DFT results

formula & space group & case & functional & remark & result & observed \\
\hline
cubic Sn3Si5 & P-43m & - & GFN1-xTB (tight binding) & - & frequency of the lowest Γ-point optical mode (negative values denote imaginary frequencies) 28.91 1/cm & - \\
lead-tin yellow type I (Pb2SnO4) & P42/mbc & at 4 GPa & AM05 & doubtful & hole conductivity effective mass (directional harmonic mean) 1.093 m_0 & - \\
cubic MoLaMnTlO6 & F-43m & - & DFT-PBE & - & formation energy -1.95 eV atom⁻¹ & - \\
hexagonal PtSTe & P-6m2 & on the lattice of TaSTe & r²SCAN+rVV10 & - & calculated energy gap 0.00 eV & - \\
Ti2HfCN2 & C2/m & - & PET-MAD-S 1.6 (machine-learned potential) & - & formation energy -1.71 eV atom⁻¹ & - \\
Sr2SnTiO6 & Pmm2 & - & MACE-MPA-0 (machine-learned potential) & - & formation energy -2.81 eV atom⁻¹ & - \\
Sn2GeSiN4 & Pmc21 & - & PET-OMAD-S (machine-learned potential) & - & average volume per atom 13.2 Å³ per atom & - \\
Lu2MgS4 thiospinel & - & +3.6% biaxial strain in the (001) plane & DFT-PBEsol & - & mass per unit volume 5.126 g/cc; average nearest-neighbor distance 2.540 Å; minimum first-shell coordination distance d_min of Mg 2.499 Å; maximum first-shell bond length around magnesium 2.499 Å; (001) out-of-plane strain -5.275 % & - \\
hexagonal niobium arsenide & P-6m2 & - & DFT-PBE & - & frequency of the lowest Γ-point optical mode (negative values denote imaginary frequencies) 250.5 1/cm & - \\
rhombohedral VTi6C2N5 & R3m & +1% biaxial strain in the (0001) plane & DFT-PBEsol & - & average DOS within approximately ±0.4 eV of the Fermi level 0.397 states/eV per atom; strain-induced change in total energy 3.341 meV atom⁻¹; mean in-plane stress (negative in compression) 5.788 GPa & - \\
monoclinic NbTa2PO2 & Pm & - & DFT (r2SCAN) & doubtful: it includes the strain energy of another functional's geometry & formation energy -1.31 eV atom⁻¹ & - \\
rhombohedral GaScN2 & R-3m & on the lattice of ScAlN2 & DFT-PBEsol & without LO-TO splitting & highest-frequency Γ mode without LO–TO splitting 684 1/cm & - \\
cinnabar mercuric telluride & - & +2% biaxial strain in the (0001) plane, other dimensions held & PET-OMat-S+D3(BJ) (machine-learned potential) & - & frequency of the lowest Γ-point optical mode (negative values denote imaginary frequencies) 21.50 1/cm & - \\
monoclinic Mo3WS4Se4 & Pm & -3% biaxial strain in the (001) plane & PBE+D3(BJ) & doubtful & electron effective mass 0.60 m_0 & - \\
ReO3-type tungstic oxide & - & -1% biaxial strain in the (001) plane & DFT (r2SCAN) & - & average volume per atom 13.5 Å³ per atom & unstrained WO3 (P21/c): volume = 13.22 Å³/atom (diffraction) \\
NbMoS4 & P-6m2 & +1.5% uniaxial strain along [11-20] & optB88-vdW & - & average DOS within approximately ±0.2 eV of the Fermi level 0.448 states/eV per atom & - \\
trigonal Ga4Se3S & P3m1 & -1% biaxial strain in the (0001) plane & PBE+D3(BJ) & - & unit-cell parameter a 3.701 Å; c-axis lattice parameter 15.83 Å; mass per unit volume 4.847 g/cc; average nearest-neighbor distance 2.437 Å; minimum first-shell coordination distance d_min of S 2.383 Å; maximum first-shell bond length around sulfur 2.383 Å & - \\
hexagonal In2SrSbP & P63mc & - & PET-MAD-S 1.6 (machine-learned potential) & - & average volume per atom 30.2 Å³ per atom & - \\
trigonal Ta6CN2 & P312 & +0.8% biaxial strain in the (10-10) plane & DFT (r2SCAN) & - & c-axis lattice parameter 4.962 Å; mass per unit volume 15.27 g/cc; average nearest-neighbor distance 2.166 Å; minimum first-shell coordination distance d_min of C 2.171 Å; maximum first-shell bond length around carbon 2.187 Å; (10-10) out-of-plane strain -0.568 % & - \\
AlB2-type TiB2 & P6/mmm & at 4 GPa & CHGNet 0.3.0 (machine-learned potential) & - & average volume per atom 8.4 Å³ per atom & TiB2 (P6/mmm) at ambient pressure: volume = 8.55 Å³/atom (diffraction) \\
ZrO2 & P42/mnm & on the lattice of TiO2 & DFT-PBE & - & average nearest-neighbor distance 1.968 Å; mean bond length between the Zr site and its 6 nearest neighbours 1.979 Å & - \\
rhombohedral MnMo & R-3m & - & PW91 & not the ground state & average DOS within approximately ±0.2 eV of the Fermi level 1.237 states/eV per atom; average vF 3.892 10⁵ m/s; spin polarization around the Fermi energy 4.23 %; maximum local spin moment 1.734 μB & - \\
CoCuAl2 & P4/mmm & on the lattice of RhCuAl2 & DFT-PBE & - & average DOS within approximately ±0.2 eV of the Fermi level 0.344 states/eV per atom; average vF 6.387 10⁵ m/s; spin polarization around the Fermi energy -0.63 %; maximum local spin moment 0.644 μB & - \\
BeZnSTe & Cm & -0.8% biaxial strain in the (001) plane & DFT (r2SCAN) & - & strain-induced change in total energy 1.099 meV atom⁻¹; mean in-plane stress (negative in compression) -0.981 GPa & - \\